## α-strontium metasilicate in C2/c, no. 15, -1% equibiaxial strain in (010)
r2SCAN+D4 results
calculated smallest direct gap: 5.397 eV

## As2SnTeSe4 in P1, on the lattice of Sb2SnTeSe4
HSE06 results
calculated smallest direct gap: 1.748 eV

## cubic perovskite CsCdF3 in Pm-3m
HSE06 results
calculated smallest direct gap: 6.513 eV
median energy of the optical transitions: 15.02 eV

## BaSrTi2O6 (BST50) in P4/mmm, no. 123, +0.8% equibiaxial strain in (001)
r2SCAN results
calculated smallest direct gap: 2.393 eV
experiment: BaSrTi2O6 (alloy, Pm-3m): smallest direct gap 3.96 eV (film, optical transmittance)

## GaNF in C2/m, no. 12
sX-LDA results
calculated smallest direct gap: 3.333 eV

## Pb3CdSe4 in I4/mmm, no. 139, at 4 GPa
HSE06 results
calculated smallest direct gap: 0.405 eV

## GeBi2Te4 in R-3m, no. 166, -2.4% uniaxial strain parallel to [11-20]
LDA results
calculated smallest direct gap: 0.604 eV
experiment: unstrained GeBi2Te4 (trigonal, R-3m): band gap 0.19 eV

## Sn5Ge3O8 in P4mm, +0.75% biaxial strain in the (001) plane
HSE06@PBE results
calculated smallest direct gap: 1.267 eV